First-principles data

Mg2SnSiP4 (space group I-4) was studied in HSE06, where its calculated E_g^dir equals 2.329 eV and its m_h* (harmonic average over directions) equals 0.426 m₀.

In experiments on FePd3 (ordered AuCu3 type, Pm-3m), the ordered moment is 2.73 μB (for Fe). Within r2SCAN-L, hexagonal FePd3 (space group P63/mmc) is found to have a DOS near E_F (about ±0.4 eV) of 0.830 states/eV per atom, a spin polarization ratio near the Fermi energy of -50.24 % and a largest local magnetic moment (spin contribution) of 3.311 Bohr magnetons.

monoclinic BaPt2GeBi (space group P21/m) was studied in PET-MAD-S 1.6 (machine-learned potential), where its G_VRH equals 23.65 GPa, its Young's modulus (Voigt–Reuss–Hill average) equals 64.49 GPa, its ν (Hill average) equals 0.364, its polycrystalline longitudinal sound velocity equals 3.109 km s⁻¹, its aggregate shear-wave velocity V_S equals 1.439 km s⁻¹ and its Debye characteristic temperature from elastic data equals 168.4 K.

cubic TiCu2Ga (space group Fm-3m) was studied in r²SCAN, where its DOS near E_F (about ±0.2 eV) equals 0.387 states/eV per atom and its average Fermi velocity equals 5.407 10⁵ m/s.

Within PBEsol, monoclinic Mg2Pd2Ga3 (space group C2/m) is found to have a lowest ω_opt(Γ) (< 0 if imaginary) of 80.69 1/cm.

Within r2SCAN-L, the (001) surface of VB (space group Pnma) (8.5 Å film) is found to have a DOS near E_F (about ±0.2 eV) of 0.607 states/eV per atom.

tetragonal LaIr2Ge2 (space group P4/nmm) was studied in HISS, where its DOS near E_F (about ±0.4 eV) equals 0.401 states/eV per atom.

Within PBEsol, a Cd dopant on an In site (CdIn) (site 1 of 2) in rhombohedral CsLaIn2I6 (space group R3) (25% Cd-doped) (remark: doubtful: the moment doesn't fit the electron count, so bands are partly filled on this k-mesh) is found to have a calculated largest gap near E_F of 0.909 eV and a calculated occupied-unoccupied gap of 0.000 eV.

Within BEEF-vdW, a Zn dopant on a Ga site (ZnGa) in tetragonal TaRuRhGa (space group I-4m2) (sublattice concentration 1/8) (remark: doubtful: it includes the strain energy of another functional's geometry) is found to have an energy of substitution of 0.30 eV.

Within r²SCAN, the (100) surface of Y3Ge2 (space group P4/mbm) (7.5 Å film) is found to have a specific surface energy of 1.33 J/m².

Within r2SCAN+SOC, a Bi dopant on a Si site (BiSi) (next to 5 Si, 4 Ta and 1 W) in monoclinic TaWSi4 (space group C2/m) (sublattice concentration 1/24) is found to have a DOS near E_F (about ±0.4 eV) of 0.231 states/eV per atom.

monoclinic Co3Cu3Ni2 (space group P2/m) was studied in rev-vdW-DF2 (remark: doubtful: it includes the strain energy of another functional's geometry), where its formation energy equals 0.12 eV atom⁻¹.

The neutral N interstitial (N_i) in rhombohedral W7Mo (space group R-3m) (W-rich limit, 32-atom supercell) was studied in r2SCAN+SOC (remark: doubtful: it includes the strain energy of another functional's geometry), where its formation enthalpy equals 1.34 eV.

tetragonal Ga4Ge2SeS (space group I-4) was studied in PBEsol, where its ρ equals 4.822 g cm⁻³, its mean NN distance equals 2.443 angstrom, its a equals 5.668 angstrom, its c-axis length equals 11.47 angstrom, its average distance from S to its 4 nearest neighbors equals 2.460 angstrom and its average distance from Se to its 4 nearest neighbors equals 2.547 angstrom.

An I dopant on a Br site (IBr) (site 3 of 4) in rhombohedral Sc7CBr12 (space group R3) (sublattice concentration 1/24) was studied in HSE06 (remark: doubtful: the cells may differ in a second way, such as a distortion that only some of them made, so their differences needn't come from the stated change), where its energy of substitution equals 0.65 eV.

Within PBEsol+DMFT, hexagonal V2W(10-10) surface (space group P63/mmc) (d_slab = 8.5 Å) is found to have a maximum dynamically screened moment of a d shell in the paramagnetic state of 0.429 Bohr magnetons, a maximum short-time (τ = 0) d-shell moment of 2.023 Bohr magnetons and a m*/m_band of 1.204.

A neutral Ge vacancy (VGe) (site 7 of 13) in monoclinic Sn3Ge13 (space group Cm) (48-atom supercell) was studied in r²SCAN (remark: doubtful: a label or description may not fit the structure that was computed), where its DOS near E_F (about ±0.4 eV) equals 0.156 states/eV per atom.

Within r²SCAN, a neutral Te vacancy (VTe) (site 6 of 9) in triclinic Zn10STe9 (space group P1) (40-atom supercell) is found to have a calculated largest gap near E_F of 1.253 eV and a calculated occupied-unoccupied gap of 1.253 eV.

Within PET-OMat-S (machine-learned potential), tetragonal IrRhGa8Al2 (space group I422) is found to have a volume of 17.0 Å3/atom.

Within AM05, a W dopant on a Si site (WSi) in A15 Mo3Si (sublattice concentration 1/8) is found to have a DOS near E_F (about ±0.4 eV) of 0.590 states/eV per atom.

Within BEEF-vdW, a Pb dopant on a Si site (PbSi) (9-fold site) in α-Ta5Si3 (space group I4/mcm) (8.33% Pb-doped) is found to have a DOS near E_F (about ±0.4 eV) of 0.385 states/eV per atom.

Within PBEsol+DMFT, an Au dopant on an Ag site (AuAg) in tetragonal Mg5RhAg (space group P4/mmm) (sublattice concentration 1/4) is found to have a maximum dynamically screened moment of a d shell in the paramagnetic state of 0.023 Bohr magnetons and a maximum short-time (τ = 0) d-shell moment of 0.846 Bohr magnetons.

triclinic LaMnAl11 (space group P-1) was studied in HSE06, where its DOS near E_F (about ±0.4 eV) equals 0.369 states/eV per atom.

orthorhombic Ti2CuAl (space group Pmmm) was studied in PBEsol, where its DOS near E_F (about ±0.4 eV) equals 0.892 states/eV per atom.

The (010) surface of In3GaP3Sb (space group Amm2) (16.7 Å film) was studied in PET-OMat-S (machine-learned potential), where its specific surface energy equals 0.60 J/m².

Within optB88-vdW, a Si dopant on an As site (SiAs) in monoclinic AlB3P3As (space group Pm) (sublattice concentration 1/8) is found to have a calculated largest gap near E_F of 0.295 eV and a calculated occupied-unoccupied gap of 0.000 eV.

Within r²SCAN, a nanosheet of PtPdTe3S is found to have a DOS near E_F (about ±0.4 eV) of 0.452 states/eV per atom.

Within LDA, β1-Ni3Si(311) surface (d_slab = 6.3 Å) is found to have a DOS near E_F (about ±0.2 eV) of 0.939 states/eV per atom.

Within HSEsol, a Sn dopant on a P site (SnP) (site 2 of 2) in triclinic BaCoP2O7 (space group P-1) (sublattice concentration 1/8) is found to have a calculated largest gap near E_F of 1.916 eV, a calculated occupied-unoccupied gap of 1.916 eV, a net spin magnetic moment per cell of 13 Bohr magnetons and a largest local magnetic moment (spin contribution) of 3.033 Bohr magnetons.

tetragonal Ti4NbGe3 (space group I4/mcm) was studied in HSE06 (remark: doubtful: it includes the strain energy of another functional's geometry), where its formation energy equals -0.70 eV atom⁻¹.

Within PBEsol, tetragonal Zr4CoAg (space group P4/mmm) is found to have a formation energy of -0.17 eV atom⁻¹.

Within r²SCAN, a neutral Ir-on-Rh antisite defect (IrRh) (next to 2 Ir and 10 Rh) in tetragonal IrRh8 (space group I4/mmm) (Ir-rich limit, 27-atom supercell) is found to have a formation enthalpy of -0.06 eV.